compound  space group  case  expt.  functional  remark  result
Li7SbO6  R3  +3.6% shear strain between [1-100] and [11-20]  -  RPBE  -  electron effective mass m* 0.66 mₑ
MgZnO2  P3m1, No. 156  +1.5% uniaxial strain parallel to [11-20]  Mg0.5Zn0.5O (alloy): band gap 4.5 eV (film, metastable solid solution)  LDA  -  calculated bandgap 1.70 eV
LaYO3  P3m1, No. 156  +1.5% uniaxial strain parallel to [0001]  -  GGA-PBE  -  atomic volume 15.4 Å³/atom
SrMgCuSb2  P3m1, No. 156  -  -  GGA-PBEsol  -  E_form -0.46 eV/atom
Mg6CdZnSe8  Cmmm, No. 65  -  -  GGA-PBEsol  doubtful: it includes the strain energy of another functional's geometry  E_form -1.05 eV/atom
Ga2NP  P-6m2, No. 187  with the lattice vectors of Al2NP  -  rVV10  without LO-TO splitting  ω_max(Γ) 581 cm-1
Sb2S3  -  2D sheet, +1% equibiaxial in-plane strain  -  SCAN  -  electron affinity χ 5.27 eV
GaAlN2  P3m1, No. 156  (0001) biaxial strain, ε = -1.2%  -  PET-OMat-S (machine-learned potential)  -  atomic volume 11.0 Å³/atom
L12 Pt3Zn  Pm-3m, No. 221  -  -  TPSS  doubtful  average electron speed at the Fermi level 4.041 10⁵ m/s
Re2SSe3  P-3m1  -  -  LDA  -  electronic density of states near the Fermi level (within about 0.4 eV) 0.675 states/eV per atom
epsilon-Ag3Sn  Pmmn  -  volume 18.49 Å³/atom (diffraction)  PET-MAD-S 1.6 (machine-learned potential)  -  atomic volume 18.9 Å³/atom
Ga4TeSeS2  P3m1, No. 156  -  -  PET-OMat-S+D3(BJ) (machine-learned potential)  -  G_VRH 19.52 GPa; isotropic Young's modulus in the Voigt–Reuss–Hill (VRH) scheme 48.42 GPa; c11 89.17 GPa; c12 23.88 GPa; c13 11.16 GPa; c33 37.70 GPa